Calculated properties

DFT-PBEsol predicts that SnSi5C3Ge3 (P3m1) has a ΔH_f of 0.4 eV per atom.

PET-OMAD-S (machine-learned potential) predicts that TlGaS2 (I4/mcm) has a ΔH_f of -0.6 eV per atom.

In experiments on NaSb (P21/c), the formation enthalpy is -64 kJ/mol (298 K, thermochemical tables). MS2 gives the sodium antimonide NaSb (F-43m, #216) (remark: doubtful: it includes the strain energy of another functional's geometry) a ΔH_f of 0.7 eV per atom.

PET-OMat-S (machine-learned potential) gives Co2Ag intermetallic (P-3m1, #164) a ΔH_f of 0.3 eV per atom.

DFT-PBE predicts that the cerium platinum silicide CePt2Si2 (P4/nmm, #129) has a ΔH_f of -1.1 eV per atom.

SevenNet-l3i5 (machine-learned potential) gives ScAuZr2O6 (I-42m) a ΔH_f of -2.6 eV per atom.

DFT-PBEsol gives In2Al4N3As3 (Cm, #8) a ΔH_f of -0.4 eV per atom.

DFT-PBEsol predicts that Nb4CN3 (Cmmm, #65) (remark: doubtful: it includes the strain energy of another functional's geometry) has a ΔH_f of -1.1 eV per atom.

DFT-PBEsol gives the copper tin arsenide Cu4SnAs (P4mm, #99) a ΔH_f of 0.0 eV per atom.

AM05 predicts that YCrO3 (Pnma) (remark: not the ground state; doubtful: it includes the strain energy of another functional's geometry) has a ΔH_f of -2.8 eV per atom.

vdW-DF-C09 predicts that the zinc scandium sulfide Zn2Sc2S5 (P-3m1, #164) has a ΔH_f of -1.6 eV per atom.

DFT-PBEsol predicts that ordered PtGe0.5Si0.5 (Pmc21, #26) has a ΔH_f of -0.6 eV per atom.

DFT-r2SCAN predicts that ordered BaHf0.5Zr0.5O3 (P4/mmm, #123) has a ΔH_f of -3.6 eV per atom.

RPBE gives ordered RbCaCl2.5Br0.5 (Cmmm, #65) (remark: doubtful: it includes the strain energy of another functional's geometry) a ΔH_f of -2.2 eV per atom.

PET-OMat-S (machine-learned potential) predicts that CsB2C6 (Amm2, #38) has a ΔH_f of -0.1 eV per atom.

rVV10 gives InSc5N5Sb (P3m1, #156) a ΔH_f of -1.3 eV per atom.

In the lab, NaCl (Fm-3m) shows a formation enthalpy of -411 kJ/mol (298 K, thermochemical table). DFT-PBE gives rock-salt NaCl (Fm-3m, #225) a ΔH_f of -1.8 eV per atom.

DFT (LDA) predicts that PtNi2 intermetallic (Cmcm, #63) has a ΔH_f of -0.1 eV per atom.

DFT-r2SCAN predicts that PbSiCSn (P3m1, #156) (remark: doubtful: it includes the strain energy of another functional's geometry) has a ΔH_f of 0.5 eV per atom.

DFT-r2SCAN predicts that Si4Sb3Br3 (P21/m, #11) (remark: doubtful: it includes the strain energy of another functional's geometry) has a ΔH_f of 0.0 eV per atom.

DFT-PBEsol gives W2CuPt intermetallic (Pmm2, #25) a ΔH_f of 0.0 eV per atom.

DFT-PBE predicts that SnSiO4 (P2) has a ΔH_f of -2.1 eV per atom.

revPBE gives CHf2O6 (C2, #5) a ΔH_f of -2.4 eV per atom.

WC gives Fe2CoCu (I4/mmm) (remark: doubtful: it includes the strain energy of another functional's geometry) a ΔH_f of 0.1 eV per atom.